DFT results

| Formula | Symmetry | Case | Method | Result | lab value |
|---|---|---|---|---|---|
| LiBa2OsO6 | Fm-3m, no. 225 | - | r²SCAN | density 7.10 g/cm^3; E_hull (compound itself excluded from the hull) -71 meV atom⁻¹; cohesive energy 5.34 eV per atom; density of states at the Fermi level 0.37 per eV per atom | - |
| Ti3GaC | Pm-3m, no. 221 | (100) surface | r²SCAN | surface energy σ 2.0 J m-2 | - |
| Ca3MoO6 | R3, no. 146 | - | HSE | calculated minimum direct band gap 4.17 eV; calculated band-gap energy (incl. SOC) 4.11 eV | - |
| Mn2Sb2O7 | Fd-3m | neutral O vacancy, O-rich | r²SCAN | ΔEf 2.9 eV | - |
| K2ZrGe2O7 | C2/c, no. 15 | - | r²SCAN | shear modulus G 42 GPa; Young's modulus 104 GPa | - |
| GaTi8Nb8Sb7O48 | P1, no. 1 | - | r2SCANh | calculated band-gap energy (incl. SOC) 3.29 eV; density 5.30 g/cm^3; E_hull (compound itself excluded from the hull) 31 meV atom⁻¹ | - |
| orthorhombic perovskite strontium hafnate | Pnma, no. 62 | - | HSE | calculated E_gap 5.9 eV | SrHfO3 (Pnma): band gap = 6.1 eV (film, spectroscopic ellipsometry) |
| YHf2N3 | P-3m1 | (10-12) surface | r²SCAN | r2SCAN molecular adsorption energy of H2O -0.71 eV | - |